| compound | space group | system | experiment | theory | remark | result |
|---|---|---|---|---|---|---|
| monoclinic Rb2KTlI4 | P2/m | - | - | PBEsol | without LO-TO splitting | top zone-centre optical mode 108 cm^-1 |
| MgZn2S3 | P63mc | on the lattice of CdZn2S3 | - | HSE06 | - | theoretical direct band gap 3.342 eV |
| hexagonal AlGa | P-6m2 | - | - | HSE06 | - | N(E) within ~0.2 eV of EF 0.366 states/eV per atom |
| hexagonal LuTaAs2 | P63/mmc | - | - | HISS | - | theoretical band gap Eg 0.00 eV |
| monoclinic SiSn | C2/c | - | - | HSEsol | - | theoretical band gap Eg 0.66 eV |
| A15 iron | Pm-3n | (001) biaxial strain, ε = +1.2% | unstrained Fe (Im-3m): volume = 11.64 Å³/atom (10 K, diffraction) | MEAM (force field) | - | V/N 12.2 A^3/atom |
| delafossite AgAlO2 | R-3m | +0.8% biaxial strain in the (10-10) plane | unstrained AgAlO2 (P63/mmc): volume = 11.09 Å³/atom (diffraction) | r2SCAN | - | V/N 11.1 A^3/atom |
| GaSbSeTe2 | C2/m | - | - | rVV10 | - | lowest optical-branch frequency at the BZ center (negative for an imaginary mode) 21.07 cm^-1 |
| FeIr2Al3 | P4/mmm | - | - | HISS | - | net spin moment 0.01 μB/atom |
| orthorhombic Sn2GeSi5 | Cmm2 | - | - | SCAN | - | E_form 0.13 eV atom⁻¹ |
| monoclinic Ge2STeSe2 | Cm | - | - | rev-vdW-DF2 | doubtful: the gap is so narrow that the bands may be inverted | CBM effective mass 0.43 m_0 |
| MgZn3Ge4As8 | P1 | - | - | PET-OMat-S (machine-learned potential) | - | G_VRH 32.46 GPa; Young's modulus (Voigt–Reuss–Hill average) 81.59 GPa; Hill-averaged Poisson ratio 0.257; polycrystalline longitudinal elastic wave velocity vl 4.551 km s⁻¹; polycrystalline transverse sound velocity 2.604 km s⁻¹; ΘD (elastic) 298.3 K |